Simulation summary

Within r²SCAN, C15 Ni2Lu is found to have an atomic volume of 14.3 Å³/atom. In experiments on Ni2Lu (Fd-3m), the volume is 14.81 Å³/atom (diffraction).
Ni6CrSb (P4/mmm) (-0.8% uniaxial strain along [110]) was studied in GGA-PBEsol, where its calculated band gap equals 0.00 eV.